Q: What does LDA give for Al4BNAs4 (R3m) (on the lattice of Al4BNP4)?
A: The density of states N(E) averaged over approximately EF ± 0.2 eV is 0.064 states/eV per atom.

Task: estimate the PBEsol result for LaLuNSeF (No. 12).
Answer: total (electronic + ionic) dielectric constant 14.0

Task: estimate the LDA result for InPO4 (No. 216).
Answer: formation energy from the elements -2.16 eV atom⁻¹

Task: estimate the r2SCAN-L result for Hf2ZrCN2 (I4/mmm).
Answer: V/N 12.1 A^3/atom

Task: estimate the WC result for Co2AgAl (No. 156).
Answer: total magnetic moment per atom 0.80 μB per atom

Q: What does HSE12s give for ZrTe2S (No. 11)?
A: The density of states N(E) averaged over approximately EF ± 0.4 eV is 0.133 states/eV per atom.

Q: What does r2SCAN+D3(BJ) give for Bi2SSeCl2 (No. 8)?
A: The a-axis lattice constant is 7.036 Å, the length of lattice vector b is 4.063 Å, the unit-cell parameter c is 12.14 Å, the density ρ is 5.740 g/cm^3, the average nearest-neighbor distance ⟨dNN⟩ is 2.825 Å and the average nearest-neighbor distance around S (CN = 3) is 2.723 Å.

In experiments on HgWO4 (C2/c), the highest zone-centre phonon is 924 cm⁻¹ (powder, Raman scattering at ambient pressure).
Q: What does r²SCAN give for HgWO4 (I41/a) (remark: without LO-TO splitting)?
A: The highest Γ-point phonon frequency is 900 cm^-1.

Q: What does PET-OMAD-S (machine-learned potential) give for Cd2MgS2Te (P3m1)?
A: The formation energy from the elements is -0.73 eV atom⁻¹.

Task: estimate the LDA result for BaGeF6 (No. 225) (remark: without LO-TO splitting).
Answer: highest Γ-point phonon frequency 641 cm^-1

Task: estimate the PBEsol result for MnAgF6 (No. 148).
Answer: total magnetic moment per atom 0.25 μB per atom

Q: What does r²SCAN give for TiNbSiGe (No. 25)?
A: The V/N is 15.8 A^3/atom.

Q: What does r²SCAN give for Ti2Sn (No. 139)?
A: The lowest q = 0 optical phonon frequency ν_opt (minus sign if imaginary) is 191.8 cm^-1.

Measurements on unstrained LiGaSe2 (Pna21) find a band gap of 3.34 eV (single crystal, 298 K).
Task: estimate the PBEsol result for LiGaSe2 (No. 115) (in the LiGaS2 lattice).
Answer: calculated direct band gap 1.800 eV

Task: estimate the r2SCAN+D3(BJ) result for 3R-WS2 (No. 160) (shear strain of +4.5% between the [1-100] and [11-20] directions).
Answer: ΔE vs. the undeformed cell 11.24 meV/atom and shear component of the stress tensor 4.443 GPa

Task: estimate the PBEsol result for Sc2PtPd (No. 123).
Answer: density ρ 9.362 g/cm^3, average nearest-neighbor distance ⟨dNN⟩ 2.822 Å, a-axis lattice constant 3.313 Å, unit-cell parameter c 6.325 Å and average Sc-site bond length (12 nearest neighbors) 2.963 Å

Q: What does MS-PBEl give for TaMoVCrC2 (No. 99) (-1% axial strain in the [110] direction)?
A: The V/N is 11.4 A^3/atom.

Q: What does r²SCAN give for W6SiAs (Pm-3)?
A: The electrical resistivity at 300 K is 23.7 μΩ·cm.

Task: estimate the HSE06+D3(BJ) result for ZrSn2S5Se (No. 156) (biaxially strained by -0.8% in the (0001) plane).
Answer: calculated band-gap energy 1.13 eV

Q: What does PBEsol give for GaAl5P5As (No. 8)?
A: The calculated band-gap energy is 1.35 eV.

When SiP (Cmc21) is measured, the band gap is 1.71 eV.
Task: estimate the r²SCAN result for SiP (Cm).
Answer: calculated band-gap energy 0.54 eV

Task: estimate the PBEsol result for RbTlAu2I4 (No. 23).
Answer: hole effective mass mh* harmonically averaged over directions 2.185 m_e, G_Hill 3.03 GPa, VRH-averaged elastic modulus E 8.32 GPa, ν (Hill average) 0.372, longitudinal sound speed in the polycrystalline material 1.509 km s⁻¹ and polycrystalline shear wave velocity 0.681 km s⁻¹

Task: estimate the HSE06 result for Rh3Pt (No. 221).
Answer: calculated band-gap energy 0.00 eV

Task: estimate the PBEsol result for Sn2Ge3S2Se3 (No. 160) (remark: doubtful: it relaxed to a cell whose proportions differ from the given one's by over 8%).
Answer: V/N 22.5 A^3/atom